Simulation summary

CaAu4Ag2 in I4/mmm, (101) surface, 4.3 Å film; r2SCAN+SOC; theoretical band gap Eg 0.00 eV
Al₂AgLiSe₄ in I4̄; vdW-DF-cx; theoretical band gap Eg 2.12 eV
Li₂O in P4₂/mnm, (001) face, film thickness 12.2 Å; r2SCAN; theoretical band gap Eg 3.63 eV; vs observed: bulk Li2O (Fm-3m): band gap 8.0 eV
CsRbNbCl4Br2 in I-4m2; TPSS; theoretical band gap Eg 0.00 eV
AlZn₂Rh₃ in Cmmm; HSE06; theoretical band gap Eg 0.00 eV
Au₂Nb in Cmcm, (001) face, film thickness 12.0 Å; r2SCAN+SOC; theoretical band gap Eg 0.00 eV
Pd2AuZn, (110) film, about 9 Å thick; LDA; theoretical band gap Eg 0.00 eV
Y₆C₂NTe₃ in C2/m, (010) face, film thickness 16.9 Å; PBEsol; theoretical band gap Eg 0.00 eV
CuNaKRbF₆ in F4̄3m; r2SCAN+SOC; theoretical band gap Eg 1.89 eV
Cd₂MgSTe₂ in Imm2, (010) face, film thickness 6.6 Å; HSE06; theoretical band gap Eg 2.55 eV
In₂S₅ in C2/m; HSE06+D3(BJ); theoretical band gap Eg 1.82 eV
Cu₄Pt₅ in I4/mmm; HSE06; theoretical band gap Eg 0.00 eV
chalcopyrite ZnSiSb₂, (110) face, film thickness 12.8 Å; r2SCAN+D4; theoretical band gap Eg 0.29 eV
Ag₂SrTe₂ in C2/c, (110) face, film thickness 9.7 Å; r2SCAN; theoretical band gap Eg 1.40 eV
LaRuSn in C2/m; r2SCAN; theoretical band gap Eg 0.00 eV
SbAt3 in R-3, sheet, 2 layers; HSE03; theoretical band gap Eg 1.90 eV